Task: estimate the DFT (LDA) result for InBiS3 (space group R3m, rhombohedral) (lattice parameters set to BiInSe3 values).
Answer: mean electron mass 0.29 electron masses

Q: What does DFT-HSE06 give for BaBF5 (space group Pmn2_1, orthorhombic) (+1% isotropic strain within the (001) plane)?
A: The theoretical smallest direct gap is 9.793 eV.

Q: What does DFT-PBEsol give for GaAgKBO4 (space group I-4, tetragonal) (remark: doubtful)?
A: The hole mass (harmonic mean over directions) is 1.775 m_e.

Q: What does DFT-r2SCAN give for BaLaS2F (space group P4/nmm)?
A: The volume is 26 Å³ per atom.

Q: What does DFT-r2SCAN give for cubic antiperovskite SnCa3O (ε = +1.5% along [111], all other strain components zero)?
A: The energy relative to the unstrained cell is 1.853 meV/atom and the uniaxial stress, positive in tension is 1.941 GPa.

Q: What does DFT-PBEsol give for NiCo3Rh8Mo4 (space group Cm, monoclinic) (+2% isotropic strain within the (010) plane)?
A: The density of states within about 0.4 eV of the Fermi level is 0.842 states/eV per atom, the spin polarisation near the Fermi level is -4.51 %, the largest spin moment on one atom is 0.749 μB, the energy relative to the unstrained cell is 16.13 meV/atom and the mean in-plane stress, positive in tension is 9.483 GPa.

Task: estimate the DFT-r2SCAN result for Co2FePtNi2 (space group P4mm).
Answer: density of states within about 0.2 eV of the Fermi level 0.836 states/eV per atom, spin polarisation near the Fermi level -66.38 % and largest spin moment on one atom 3.031 μB

Task: estimate the DFT-HSE06 result for BiCa8PTe4Br2 (space group C222, orthorhombic).
Answer: density 4.119 g/cm³, mean distance to the nearest neighbour 3.032 Å, lattice constant a 8.904 Å, lattice constant b 12.51 Å, lattice constant c 8.909 Å and mean distance from the P site to its 6 nearest neighbours 2.919 Å

Task: estimate the evGW0@r²SCAN result for CdCa3O4 (space group Pmmm, orthorhombic).
Answer: theoretical band gap 4.0 eV

Q: What does DFT-r2SCAN give for Rh3Mn2Ge (space group P6_3/mmc, hexagonal) (remark: not the ground state)?
A: The volume is 15 Å³ per atom.

Task: estimate the DFT-PBEsol result for TaLi7O6 (space group R3, rhombohedral) (shear strain of +2.25% between the [0001] and [11-20] directions).
Answer: onset of strong absorption (10 per μm) 4.726 eV, reflectance at 589 nm 11.27 %, refractive index at 589 nm 2.011, extinction coefficient at 589 nm 0.000, refractive index at 193 nm 1.615 and extinction coefficient at 193 nm 0.887

Q: What does r²SCAN+rVV10 give for Sn4SiC3 (space group P-6m2, hexagonal)?
A: The density is 5.482 g/cm³, the mean distance to the nearest neighbour is 2.271 Å, the lattice constant a is 3.892 Å, the lattice constant c is 12.44 Å and the mean distance from the Sn site to its 3 nearest neighbours is 2.271 Å.

Q: What does SevenNet-l3i5 (machine-learned potential) give for MoWNbTa (space group F-43m, cubic)?
A: The lowest optical phonon at the zone centre (negative if imaginary) is 114.9 cm⁻¹.

Task: estimate the r²SCAN+D3(BJ) result for VNb3O10 (space group Pm, monoclinic).
Answer: lattice constant a 6.529 Å, lattice constant b 3.738 Å, lattice constant c 6.984 Å, density 4.772 g/cm³, mean distance to the nearest neighbour 1.799 Å and β of the conventional cell 91.66 °

Q: What does DFT-PBEsol give for Sn2Co2Au (space group Pmma, orthorhombic)?
A: The volume is 16 Å³ per atom.

Q: What does DFT-PBEsol give for Ga4C2SSe (space group I-4, tetragonal) (lattice parameters set to Al4C2SSe values)?
A: The elastic constant C13 is 115.7 GPa, the elastic constant C33 is 184.3 GPa, the elastic constant C44 is 87.64 GPa, the Poisson's ratio (Hill average) is 0.306, the longitudinal speed of sound in a polycrystal is 6.406 km/s and the transverse speed of sound in a polycrystal is 3.385 km/s.

Q: What does DFT-r2SCAN give for PdAg2Se2 (space group Cmc2_1, orthorhombic) (lattice parameters set to Na2PdSe2 values)?
A: The theoretical band gap is 0.0 eV.

Q: What does AM05 give for Hf4Pt2In5 (space group P2/m) (remark: doubtful: it includes the strain energy of another functional's geometry)?
A: The energy of formation is -0.5 eV per atom.

Q: What does DFT (LDA) give for Cs6BiSbTe6 (space group R3m)?
A: The volume is 43 Å³ per atom.

Task: estimate the DFT-PBEsol result for NiPt2Ru3 (space group C2/m, monoclinic).
Answer: elastic Debye temperature 452.9 K

Q: What does SCAN give for RuGa2 (space group Fddd) (+1% biaxial strain in the (001) plane)?
A: The volume is 14 Å³ per atom.

Q: What does r²SCAN+SOC give for Cu2GeSTe2 (space group Imm2, orthorhombic) (shear strain of +0.75% between the [100] and [010] directions)?
A: The density of states within about 0.2 eV of the Fermi level is 0.233 states/eV per atom.

Task: estimate the DFT-HSE06 result for Na2Ta2Se3S (space group P3m1) (-1% biaxial strain in the (0001) plane).
Answer: lattice constant a 3.441 Å, lattice constant c 14.87 Å, density 7.370 g/cm³, mean distance to the nearest neighbour 2.633 Å, shortest distance from Se to its first shell of neighbours 2.588 Å and longest distance from Se to its first shell of neighbours 2.919 Å

Q: What does DFT-HSE06 give for calcium metavanadate (space group C2/m, monoclinic) (-1.2% isotropic strain within the (001) plane)?
A: The theoretical smallest direct gap is 4.628 eV, the energy relative to the unstrained cell is 1.378 meV/atom and the mean in-plane stress, positive in tension is -1.036 GPa.

Q: What does DFT (LDA) give for FeGe2C6P6 (space group P-31m, trigonal)?
A: The volume is 18 Å³ per atom.

Task: estimate the DFT-HSE06 result for CdHg2Zn2S5 (space group R3m) (at 2 GPa).
Answer: lattice constant a 3.984 Å, lattice constant c 49.58 Å, density 5.883 g/cm³, mean distance to the nearest neighbour 2.420 Å, shortest distance from Hg to its first shell of neighbours 2.499 Å and longest distance from Hg to its first shell of neighbours 2.517 Å

Task: estimate the DFT-r2SCAN result for RuTa (space group P4/mmm, tetragonal) (uniaxial [001] strain of +0.75%).
Answer: volume 16 Å³ per atom
When unstrained RuTa (P4/mmm) is measured, the volume is 15.79 Å³/atom (diffraction).

Task: estimate the vdW-DF-C09 result for AlCo3Ti2 (space group P4/mmm, tetragonal).
Answer: density of states within about 0.2 eV of the Fermi level 0.880 states/eV per atom, spin polarisation near the Fermi level 17.47 % and largest spin moment on one atom 0.742 μB

Task: estimate the DFT-r2SCAN result for MoMn3Pd12 (space group P4/mmm).
Answer: density 10.71 g/cm³, mean distance to the nearest neighbour 2.736 Å, lattice constant a 3.902 Å, lattice constant c 15.66 Å and mean distance from the Mo site to its 12 nearest neighbours 2.738 Å

Task: estimate the DFT-r2SCAN result for Al2Ga3P4As (space group R3m, rhombohedral).
Answer: mean electron mass 0.36 electron masses

Task: estimate the optB86b-vdW result for Ag3CoSr4 (space group R-3m, rhombohedral) (remark: not the ground state).
Answer: net moment 0.1 μB per atom

Task: estimate the DFT (LDA) result for Ga7P2As4Sb (space group R3m, rhombohedral).
Answer: volume 23 Å³ per atom